| Crystal | Space group | System | Theory | Volume [Å³/atom] | experiment |
|---|---|---|---|---|---|
| MoW6Al | R-3m | - | r2SCAN | 15.7 | - |
| monoclinic indium gallium aluminum nitride In3GaAl2N6 | Cm | - | r2SCAN | 13.0 | - |
| tetragonal Zr2MnHg intermetallic | P4/mmm | at 7.5 GPa | PBEsol | 17.5 | - |
| monoclinic Cu4LiAl intermetallic | C2/m | -1% uniaxial strain along [001] | vdW-DF2 | 13.5 | - |
| cubic strontia (SrO) | Pm-3m | - | r²SCANh | 14.9 | SrO (Fm-3m): volume = 17.18 Å³/atom (diffraction) |
| tetragonal barium iridium oxide Ba2IrO4 | P4/mmm | - | SevenNet-0 (machine-learned potential) | 20.1 | - |
| triclinic C8H12N4 | P-1 | at 2 GPa | r²SCAN+D3(BJ) | 8.1 | C8H12N4 (P-1) at ambient pressure: volume = 9.86 Å³/atom (183 K, diffraction) |
| tetragonal strontium gold aluminum germanide SrAuAl2Ge | I4mm | - | r2SCAN | 20.9 | - |
| orthorhombic vanadium titanium arsenide VTiAs2 | Pmc2_1 | - | r2SCAN | 16.4 | - |
| tetragonal strontium zirconium platinum antimonide Sr2ZrPt3Sb4 | P-4m2 | - | HISS | 24.0 | - |
| delafossite LaCuO2 | - | -1.5% biaxial strain in the (11-20) plane | PET-MAD-S 1.6+D3(BJ) (machine-learned potential) | 17.5 | unstrained LaCuO2 (R-3m): volume = 18.10 Å³/atom (diffraction) |
| Ga3Al2P4Sb | Imm2 | +1.5% biaxial strain in the (001) plane | r2SCAN | 22.3 | - |
| Hg3SSe2 | P3m1 | - | Stillinger-Weber (force field) | 27.1 | - |
| orthorhombic MnNi3Se2S2 | Cmm2 | - | SevenNet-l3i5 (machine-learned potential) | 17.6 | - |
| monoclinic HfTiS3Se | Pm | - | r²SCAN+D3(BJ) | 21.4 | - |
| orthorhombic perovskite magnesium metatitanate | - | - | MACE-MPA-0 (machine-learned potential) | 10.1 | MgTiO3 (R-3): volume = 10.25 Å³/atom (diffraction) |
| tetragonal zirconium titanate (ZrTiO4) | I-4m2 | - | r2SCAN | 12.9 | - |
| tetragonal scandium ruthenium arsenide ScRu2As2 | I4/mmm | - | PET-MAD-S 1.6 (machine-learned potential) | 16.7 | - |
| BaNi3 | R-3m | +3% biaxial strain in the (0001) plane | r2SCAN | 20.2 | - |
| tetragonal calcium zinc bismuth antimonide CaZnBiSb | I4/mmm | +0.5% biaxial strain in the (100) plane | PET-MAD-S 1.6 (machine-learned potential) | 27.2 | - |
| double perovskite strontium aluminum niobate | - | +1.5% biaxial strain in the (001) plane | PBEsol | 12.0 | - |
| trigonal Ni2Cu4Al9 intermetallic | P-3m1 | - | r2SCAN | 14.1 | - |
| Sr2ZrBiO6 | P21/c | -0.75% uniaxial strain along [010] | r2SCAN | 14.7 | - |
| tetragonal hafnium titanium germanide Hf2TiGe2 | P4/mbm | - | r2SCAN | 17.9 | - |
| cubic NbCo2Ag intermetallic | Pm-3m | - | LAK | 14.7 | - |
| orthorhombic barium calcium telluride BaCa3Te4 | Cmmm | - | MS-PBEl | 36.4 | - |
| orthorhombic Au2SnS2Se | Cmc2_1 | - | PET-OMAD-S+D3(BJ) (machine-learned potential) | 22.8 | - |
| Ni3Ga | I4/mmm | - | r2SCAN | 11.1 | - |
| tetragonal CaIr2In2 intermetallic | I4/mmm | started as I4/mmm | PBEsol | 21.2 | - |
| GaBr2I | C2/m | - | MACE-MPA-0+D3(BJ) (machine-learned potential) | 30.3 | - |
| tetragonal Al2SbBi | P-4m2 | - | LC-ωPBE | 29.1 | - |
| triclinic C18H4I4N4S4 | P-1 | at 2 GPa | HSE06+D3 | 14.5 | - |